At the r2SCAN level, the (100) surface of layered perovskite KLaO4Ti (thickness t = 3.8 Å) shows an ionisation energy of 5.52 eV.
At the PBEsol level, the (110) surface of SiCO4 [C2221] (4.4 Å film) shows an ionisation energy of 8.58 eV.
At the PBEsol level, the (11-20) surface of Mg3SSeTe [No. 156] (thickness t = 10.6 Å) shows an ionisation energy of 5.58 eV.
At the HSEsol level, a two-dimensional structure of BiGeSbTe4 [No. 160] (N = 2 layers) (remark: doubtful) shows an ionisation energy of 5.11 eV.
According to HSE06@PBE, the (11-20) surface of LaLuO3 [P3m1] (7.5 Å film) has an ionisation energy of 5.47 eV.
At the PW91 level, a two-dimensional structure of MoSe2Te2W shows an ionisation energy of 4.88 eV.
At the PBEsol level, the (11-20) surface of ordered MgS0.25Se0.75 [No. 187] (thickness t = 11.1 Å) shows an ionisation energy of 5.41 eV.
According to PBE, the (010) surface of BaCClNS [No. 11] (thickness t = 6.9 Å) has an ionisation energy of 5.39 eV.
At the HSE06@PBE level, a two-dimensional structure of α-GeS (N = 2 layers) shows an ionisation energy of 5.27 eV. Experimentally, GeS (orthorhombic (GeS-type, Pnma)) has an ionisation energy of 5.7 eV (photoemission).
According to r2SCAN, the (110) surface of chalcopyrite CuInS2 [No. 122] (thickness t = 9.9 Å) has an ionisation energy of 5.22 eV. In experiments on CuInS2 (I-42d), the ionisation energy is 5.05 eV.
At the HSE06@PBE level, the (100) surface of MgO3Si [No. 12] (thickness t = 6.2 Å) shows an ionisation energy of 9.10 eV.
At the PBE level, the (010) surface of Ca2O4Pb [No. 55] (thickness t = 9.7 Å) shows an ionisation energy of 4.84 eV.
At the HSE06@PBE level, the (010) surface of Ge5Si [No. 44] (12.1 Å slab, dangling bonds saturated with H) shows an ionisation energy of 4.73 eV.
At the LDA level, the (100) surface of Li2CaSiO4 [I-42m] (12.6 Å film) (remark: doubtful: the cell may not be fully relaxed) shows an ionisation energy of 7.04 eV.
At the LDA level, a two-dimensional structure of ordered W0.5Mo0.5Te2 [No. 12] (N = 2 layers) shows an ionisation energy of 4.92 eV.
According to PBE, the (11-20) surface of Al4PAs2Sb [R3m] (6.1 Å film) has an ionisation energy of 5.12 eV.
According to PBE, the (100) surface of InLi2O4Sc [No. 119] (thickness t = 4.2 Å) has an ionisation energy of 5.31 eV.
At the r2SCAN+D3(BJ) level, the (110) surface of zinc-blende BP [F-43m] (6.4 Å film) shows an ionisation energy of 5.96 eV.
At the PBEsol level, the (100) surface of ordered Ga0.8Al0.2N [No. 82] (thickness t = 10.6 Å) shows an ionisation energy of 5.81 eV.
According to LDA, a sheet of HfZrS2Se2 [Cm] (2 layers) (remark: doubtful) has an ionisation energy of 6.10 eV.
At the HSE06 level, a two-dimensional structure of 1T-Se2Sn [No. 164] (N = 2 layers) shows an ionisation energy of 6.46 eV.
At the PBE+D3 level, a two-dimensional structure of β-OPb (N = 2 layers) shows an ionisation energy of 4.63 eV.
According to rev-vdW-DF2, a two-dimensional structure of HSi3 [No. 164] (layer number N = 1) has an ionisation energy of 4.82 eV.
At the PBEsol level, the (010) surface of Hg2S4SeZn3 [No. 44] (thickness t = 5.9 Å) shows an ionisation energy of 5.36 eV.